Calculated properties

cubic Hg<sub>3</sub>Bi<sub>2</sub> in Pn-3m, cubic / DFT-PBE / ΔE<sub>f</sub>: 0.2 eV per atom
Fe2CoPt2Ni3 in Pmm2 / DFT (r2SCAN) (remark: doubtful: it includes the strain energy of another functional's geometry) / ΔE<sub>f</sub>: -0.2 eV per atom
tetragonal ordered Sr₀.₅Ba₀.₅HfO₃ in #123, (110) biaxial strain, ε = -0.8% / DFT-PBE / out-of-plane strain normal to (110): 0.530 %
trigonal La<sub>2</sub>Y<sub>2</sub>Al<sub>2</sub>O<sub>9</sub> in P3m1, trigonal / DFT (r2SCAN) / mean atomic volume: 13 Å3/atom
hexagonal diamond Sn in P6<sub>3</sub>/mmc, hexagonal / DFT-PBE (remark: without LO-TO splitting) / maximum zone-center phonon frequency (no LO-TO splitting): 184 cm^-1 [experiment: Sn (beta-Sn, body-centred tetragonal, I41/amd): highest zone-centre phonon 125.1 cm⁻¹ (300 K, Raman scattering)]
orthorhombic Hf<sub>3</sub>CN<sub>2</sub> in Cmmm, orthorhombic / WC / density of states N(E) averaged over approximately E<sub>F</sub> ± 0.4 eV: 0.245 states/eV per atom
orthorhombic MgCo<sub>2</sub>O<sub>4</sub> in Pmmn, orthorhombic / DFT (r2SCAN) / Debye temperature derived from elastic moduli: 520.0 K
wurtzite AlN in P6<sub>3</sub>mc, hexagonal, lattice parameters set to GaN values / r2SCAN0 / theoretical direct band gap: 5.635 eV [experiment: unstrained AlN (wurtzite, P63mc): band gap 6.23 eV]
cubic YF<sub>3</sub> in Pm-3m, cubic, initial space group R32 / DFT (r2SCAN) (remark: doubtful: it includes the strain energy of another functional's geometry) / energy difference ΔE with respect to the Pm-3m phase: 0.06 meV/atom
Hf3C2N in C2/m / DFT-PBEsol / theoretical electronic band gap: 0.0 eV
orthorhombic BiNbO<sub>4</sub> in Cmmm, orthorhombic / DFT (r2SCAN) / electron band mass: 0.55 m0
15R-ZnS in R3m / DFT-PBE / theoretical direct band gap: 2.039 eV [experiment: ZnS (sphalerite, F-43m): band gap 3.6 eV (at Γ)]
hexagonal YH<sub>2</sub>Cl in P6/mmm, hexagonal / GW (G₀W₀@PBE) / theoretical direct band gap: 2.584 eV
monoclinic CoNi<sub>3</sub>SiGe<sub>3</sub> in Pm, monoclinic, +4.5% shear, axes [100] and [010] / WC / density of states N(E) averaged over approximately E<sub>F</sub> ± 0.2 eV: 0.301 states/eV per atom
CdCl2-type CdBr2 in R-3m / PBE+D3(BJ) / mean atomic volume: 29 Å3/atom
hexagonal SiC in P6<sub>3</sub>/mmc, hexagonal / optB86b-vdW / density of states N(E) averaged over approximately E<sub>F</sub> ± 0.2 eV: 0.105 states/eV per atom